| Formula | Space group | Functional | Result | experiment |
|---|---|---|---|---|
| defect stannite ZnIn2Se4 | - | DFT-PBEsol | computed Eg 0.79 eV | ZnIn2Se4 (I-42m): band gap = 1.82 eV (film, 293 K, optical absorption) |
| orthorhombic BaPbTi2O6 | No. 25 | hybrid DFT (HSE06) | average volume per atom 13.1 Å^3/atom | - |